Simulation summary

Formula  Space group  System  Method  Remark  Result  expt.
TaLa6O12  R-3  -  DFT (r2SCAN)  -  formation enthalpy -3.53 eV per atom  -
AlIn2Au8  Immm  -  DFT (r2SCAN)  -  density ρ 14.89 g cm⁻³; energy above the convex hull of competing phases 18 meV atom⁻¹; crystal binding energy relative to isolated atoms 3.43 eV per atom; Fermi-level density of states 0.27 per eV per atom  -
Zr6O2N  Pnnm  -  DFT (r2SCAN)  -  formation enthalpy -1.76 eV per atom  -
Ru2ZrY(210) surface  P4/mmm  -  DFT (r2SCAN)  -  work function 3.50 eV  -
ZnS(11-20) surface  P6_3mc  -  band alignment in G0W0 (on r2SCAN's bands)  -  G0W0 ionization potential 7.36 eV; one-shot GW electron affinity at the most stable facet 3.64 eV  ZnS (cubic, F-43m): electron affinity = 3.9 eV (298 K); ZnS (phase not stated): ionisation energy = 7.5 eV (photothreshold)
Rh2CuTe4  Fd-3m  -  RPBE  +4.05 eV on another face  energy of adsorption of OOH (GGA-RPBE) 3.21 eV  -
Y4Al4O11  P1  (11-2) surface  DFT (r2SCAN)  -  γ_surf 1.53 J/m^2  -
Co2Y3B2N3  I4/mmm  -  DFT (r2SCAN)  -  formation enthalpy -1.31 eV per atom  -
Sn2Al2Ca2O9(001) surface  Pbcn  -  DFT (r2SCAN)  -  γ_surf 1.45 J/m^2  -
LiCdAsO4  Cmcm  (010) surface  r2SCAN+rVV10  about 1.7 eV less on a face of like energy  semilocal electron affinity χ = E_vac − EC 5.44 eV; semilocal ionization energy 8.22 eV  -
RuZr5Sb2(110) surface  I4/mcm  -  DFT (r2SCAN)  -  γ_surf 1.16 J/m^2  -
ordered In1.5Ga0.5O3  R-3  point defect Cl_i  the study of a defect (r2SCAN, against HSE06's band edges, with one trapped carrier's self-interaction removed)  -  mid-gap defect formation energy in the most favourable chemical-potential limit 4.44 eV; interstitial formation energy at mid-gap (elemental reference) 3.24 eV  -
Th2CN  R-3m  -  r2SCAN+rVV10  -  density ρ 11.14 g cm⁻³; energy above the convex hull of competing phases -3 meV atom⁻¹; crystal binding energy relative to isolated atoms 7.44 eV per atom; Fermi-level density of states 0.31 per eV per atom  -
Cd2HgY(010) surface  Cmcm  -  RPBE  -  H adsorption energy (RPBE) 0.17 eV  -
Ti10GeSb6  P-31m  -  DFT (r2SCAN)  -  average formation energy E_f for a vacancy set 1.15 eV  -
Bi3LaS6  P2_1/m  -  DFT (r2SCAN)  -  mean atomic volume 26.6 Å3/atom  -
MoV3O6  R3  element: O, face: (0 0 1)  r2SCAN+U  -  surface oxygen vacancy formation energy 5.32 eV  -
ordered Mg0.75Cd0.25Se  Pmn2_1  -  DD-RSH-CAM with spin-orbit coupling  -  theoretical electronic band gap 3.78 eV  -
Sc3TiN4  Cmmm  -  DFT (r2SCAN)  -  shear modulus G 183 GPa; Young's modulus 436 GPa  -
Ta3HfMg2N6  P6_3/mcm  -  DFT (r2SCAN)  -  shear modulus G 209 GPa; Young's modulus 501 GPa  -
Zr3Y4O12  P-1  -  an estimate of Ce³⁺'s light (PBEsol ΔSCF and a learned potential's force constants, scaled to measurement)  -  estimated Ce³⁺ 5d→4f emission energy 2.56 eV  -
Zn17ZrY  R3m  -  DFT (r2SCAN)  -  net magnetization 0.00 μB per atom  -
GaPd2La  Pnma  -  r2SCAN, harmonic  -  min ω_opt(Γ) (r2SCAN, < 0 if imaginary) -31 cm^-1; highest optical phonon frequency at the Gamma point calculated with r2SCAN without LO/TO splitting 214 cm^-1; r2SCAN minimum phonon frequency ω_min over cell-doubling modes (< 0 if imaginary) 20 cm^-1; r2SCAN imaginary soft-mode frequency (most negative value, 0 if none) -31 cm^-1; upper limit of the r2SCAN phonon spectrum 215 cm^-1  -
ordered PbTe0.5Se0.5  R-3m  -  r2SCAN+rVV10  -  net magnetization 0.00 μB per atom  -